According to r²SCAN, the (111) surface of Bi2Te3 [Fddd] has a γ_surf of 0.18 J/m². At the r²SCAN, with independent particles level, SrRhO3 [Pnma] shows an extinction coefficient κ of the film at a wavelength of 365 nm of 1.16 and an index of refraction of the film at 365 nm of 1.61. At the r²SCAN+rVV10 level, BiInS₂ [Cmcm, no. 63] shows a V/N of 24.6 Å³/atom. At the r²SCAN level, tetragonal SrMoO₄ shows a frequency of the highest optical mode at q = 0 neglecting LO–TO splitting of 902 cm⁻¹, a dominant Raman peak position (700–1400 cm⁻¹ window) of 902 cm⁻¹, a scattering efficiency S of the strongest band at Raman shifts from 700 to 1400 cm⁻¹ of 305.9 10⁻⁹ per cm and steradian, an area of the dominant Raman band in the 700–1400 cm⁻¹ window normalised to the whole-spectrum area of 36 % and a total Raman scattering efficiency in the 700–1400 cm⁻¹ range (excluding LO modes) of 392.3 10⁻⁹ per cm and steradian. In experiments on SrMoO4 (I41/a), the highest zone-centre phonon is 888 cm⁻¹ (spontaneous Raman). According to r²SCAN+rVV10, Sr4O3 [R-3m] has a V/N of 21.0 Å³/atom. At the r²SCAN+U level, Na₄SrFe₃(PO₄)₄ [Pm, no. 6] shows a bulk modulus of 85 GPa. According to PBEsol, TiWGe₂Si₂ [F222, no. 22] has a V/N of 14.4 Å³/atom. According to r²SCAN+rVV10, ordered Ge₀.₅Si₀.₅As [Cm, no. 8] has a calculated density of 4.47 g/cm3, an energy relative to competing phases of 7 meV per atom and a cohesion energy of 3.83 eV per atom. According to r²SCAN, RaGeO₃ [P6₃/mmc, no. 194] has a magnetic moment of 0.00 μ_B/atom. At the r²SCAN level, zinc-blende BP [F-43m] shows an optical dielectric constant calculated with r2SCAN of 8.74. In the lab, it shows an electronic permittivity of 7.8 (300 K). According to r²SCAN, the (101̄0) Ta₅Ga₃C surface [P6₃/mcm, no. 193] has a γ_surf of 2.37 J/m². At the the study of doping limits (r²SCAN, against HSE06's band edges) level, KCuO [Cmcm] shows a p-type Fermi level limit above E_v of -0.71 eV and an n-type doping limit below the CBM of 0.32 eV. At the r²SCAN+rVV10 with independent particles and HSE06's gap, at long wavelengths level, W2SiTeSe5 [P2] shows a static birefringence Δn (IPA) of 0.557 and a zero-frequency IPA refractive index n(0) of 2.91. According to r²SCAN, Cs₂CuVTe₄ [Pca2₁, no. 29] has a V/N of 39.8 Å³/atom. At the r²SCAN level, the (101̄1) TiMnGe surface [P6̄2m, no. 189] (NM calculation) shows a γ_surf of 2.34 J/m². According to DD-RSH-CAM, KVCl6 [C2/c] has a calculated energy band gap of 2.68 eV.